{"formula": "iron metagermanate", "sg": "Pmma", "case": "at the lattice parameters of CuGeO3", "xc": "r²SCAN", "DOS within ~0.2 eV of E_F [states/eV per atom]": 0.114, "spin polarisation of the electronic states near the Fermi level [%]": -89.37, "largest local spin magnetic moment μ_spin [μ_B]": 3.508}
{"formula": "NiAs-type NbS", "sg": "P63/mmc", "case": "+3% biaxial strain in the (10-10) plane", "xc": "LDA", "remark": "without LO-TO splitting", "highest phonon wavenumber at q = 0 (without LO–TO splitting) [cm⁻¹]": 372}
{"formula": "NaLiBe2Sb2", "sg": "P-3m1", "case": "+3.6% uniaxial strain along [11-20], other dimensions held", "xc": "AM05", "wavenumber of the lowest-lying optical phonon at the Brillouin zone centre (negative if imaginary) [cm⁻¹]": 41.68}
{"formula": "TiZrIn", "sg": "I4mm", "xc": "r²SCAN+SOC", "DOS within ~0.2 eV of E_F [states/eV per atom]": 0.613, "mean magnitude of the group velocity on the Fermi surface [10⁵ m/s]": 3.496}
{"formula": "gold monochloride", "sg": "I41/amd", "case": "(001) in-plane biaxial strain of +1.5%", "xc": "GGA-PBEsol", "atomic volume [A^3/atom]": 25}
{"formula": "TiAuAl", "sg": "F-43m", "xc": "rSCAN", "conduction-band effective mass [m0]": 0.72}
{"formula": "CsSrIrH6", "sg": "F-43m", "case": "at the lattice parameters of CsBaIrH6", "xc": "AK13", "calculated lowest direct bandgap [eV]": 4.496}
{"formula": "platinum ditelluride", "sg": "Pnnm", "measured": "PtTe2 (moncheite, P-3m1): density 10.16 g/cm³", "xc": "r²SCAN", "crystal density [g/cm^3]": 9.577, "mean nearest-neighbour (NN) spacing [Å]": 2.723, "lattice parameter a [Å]": 5.579, "length of lattice vector b [Å]": 6.723, "lattice constant c [Å]": 4.163, "average distance from the Pt site to its 6 nearest neighbors [Å]": 2.734}
{"formula": "SnGe", "sg": "P-6m2", "case": "-1% uniaxial strain along [0001]", "xc": "GGA-PBEsol", "DOS within ~0.2 eV of E_F [states/eV per atom]": 0.049, "strain energy [meV per atom]": 1.120, "uniaxial stress (+ tensile, − compressive) [GPa]": -1.146}
{"formula": "Na2Li2SnO4", "sg": "C2/m", "case": "under uniaxial strain of +1.5% in the [100] direction", "xc": "SevenNet-0 (machine-learned potential)", "atomic volume [A^3/atom]": 13}
{"formula": "CsPbCO3F", "sg": "P-6m2", "measured": "volume 18.35 Å³/atom (293 K, diffraction)", "xc": "GGA-PBEsol", "atomic volume [A^3/atom]": 18}
{"formula": "Na2K2SSe", "sg": "P4mm", "xc": "r²SCAN+rVV10", "formation energy per atom [eV/atom]": -1.1}
{"formula": "BZO", "sg": "I4/mcm", "case": "biaxially strained by +3% in the (001) plane, cell otherwise fixed", "xc": "rVV10", "strain energy [meV per atom]": 27.83, "direction-averaged in-plane stress σ_ip (positive for tension) [GPa]": 9.339}
{"formula": "Nb5Cr", "sg": "Cmmm", "xc": "SevenNet-l3i5 (machine-learned potential)", "remark": "without LO-TO splitting", "highest phonon wavenumber at q = 0 (without LO–TO splitting) [cm⁻¹]": 248}
{"formula": "TiWVC3", "sg": "P3m1", "case": "(10-10) in-plane biaxial strain of -1%", "xc": "GGA-PBEsol", "atomic volume [A^3/atom]": 9}
{"formula": "PdP2S6", "sg": "Pmna", "xc": "r²SCANh", "calculated energy gap [eV]": 2.0}